According to DD-r2SCANH with spin-orbit coupling, KSbSe2 (P-1, #2) (on the r2SCAN+rVV10 structure) has a calculated Eg^dir of 2.42 eV.
At the G₀W₀@r2SCAN, plus r2SCAN's shift by spin-orbit coupling level, CsScSe2O6 (Pnma, #62) (on the r2SCAN structure) shows a calculated Eg^dir of 7.22 eV. Experimentally, it has an optical gap of 5.2 eV (298 K, UV-vis diffuse reflectance).
According to hybrid DFT (HSE06), rock-salt CoO (Fm-3m) has a calculated Eg^dir of 4.24 eV.
At the B3LYP level, corrosive sublimate (Pnma, #62) (on the r2SCAN+rVV10 structure) (remark: it relaxed far from the starting structure) shows a calculated Eg^dir of 4.38 eV. As measured, HgCl2 (Pnma) has a band gap of 4.4 eV.
At the hybrid DFT (HSE06) level, palladium(II) iodate (Pbca, #61) (on the r2SCAN+rVV10 structure) shows a calculated Eg^dir of 3.02 eV.
According to LC-ωPBE, potassium metatantalate (Pm-3m, #221) (on the r2SCAN structure) has a calculated Eg^dir of 9.46 eV. When KTaO3 (Pm-3m) is measured, the smallest direct gap is 4.15 eV (295 K, spectroscopic ellipsometry).
According to LC-ωPBE, tin hexathiohypodiphosphate (Pc, #7) (on the r2SCAN structure) has a calculated Eg^dir of 7.38 eV.
At the r2SCAN0 level, Cs2Sb (Pnma, #62) (on the r2SCAN+rVV10 structure) shows a calculated Eg^dir of 1.77 eV.
At the r2SCANh level, orthorhombic YFO (on the r2SCAN+U structure) shows a calculated Eg^dir of 3.10 eV. Measurements on it find a band gap of 2.58 eV.
According to HSEsol, barium nickel tantalate (P-3m1, #164) has a calculated Eg^dir of 5.03 eV.
According to CAM-B3LYP, K3Ta2AsSe11 (Cc) (on the r2SCAN+rVV10 structure) has a calculated Eg^dir of 4.68 eV.
At the r2SCANh level, CdYCsSe3 (Cmcm, #63) (on the r2SCAN+rVV10 structure) shows a calculated Eg^dir of 3.28 eV. In experiments on CdYCsSe3 (Cmcm), the optical gap is 2.54 eV (for light along the 11.1 Å axis, at an unstated temperature, by optical absorption, on a single crystal).